Computed values

formula	space group	case	functional	remark	IP [eV]	measured
SnSb2Te4	R-3m, No. 166	2D sheet, 2L	SCAN	-	4.74	-
vacancy-ordered double perovskite cesium tin(IV) iodide	-	(111) slab, thickness t = 7.0 Å	DFT (r2SCAN)	-	6.06	Cs2SnI6 (Fm-3m): ionisation energy 5.94 eV (powder, 300 K, UPS)
InGaN2	I-42d	(110) surface, 6.8 Å film	RPBE	-	5.10	-
low quartz (silica)	-	(0001) slab, thickness t = 9.1 Å	DFT (r2SCAN)	-	8.71	SiO2 (amorphous): ionisation energy 9.4 eV
tungsten disulfide	P6_3/mmc, No. 194	2D sheet, 2L	r2SCAN+rVV10	-	5.46	WS2 (R3m): ionisation energy 5.74 eV (film, 1 layer)
ordered HgS0.8Se0.2	I-4m2, No. 119	(100) slab, thickness t = 4.2 Å	WC	-	5.52	-
wurtzite boron phosphide	P6_3mc, No. 186	(10-10) slab, thickness t = 13.9 Å	HSEsol	-	5.41	-
Zn5S2Se2Te	Imm2	(100) surface, 6.0 Å film	r2SCAN+D3(BJ)	-	5.38	-
CrPSe4	C2/m	sheet, 2 layers	hybrid DFT (HSE06)	-	5.93	-
GaAlN2	P-4m2	(100) surface, 14.1 Å film	PBE0@PBE	-	7.02	-
BiSbTe3	C2/m, No. 12	2D sheet, 2L	HSE06@PBE	-	4.87	-
SnPbSSe	P3m1, No. 156	(11-20) slab, thickness t = 8.1 Å	WC	doubtful: the cells may differ in a second way, such as a distortion that only some of them made, so their differences needn't come from the stated change	4.42	-
ReAg2Cl6	R-3, No. 148	2D sheet, 1-layer-thick film	DFT-LDA	-	6.33	-
ordered SnS0.5Se0.5	Amm2, No. 38	2D sheet, 1-layer-thick film	DFT (PBEsol)	doubtful	4.38	-
BiSbSeS2	-	2D sheet	DFT-LDA	-	6.03	-
LaNbO4	I41/a	(001) surface, 11.5 Å film	DFT (PBE)	-	6.85	-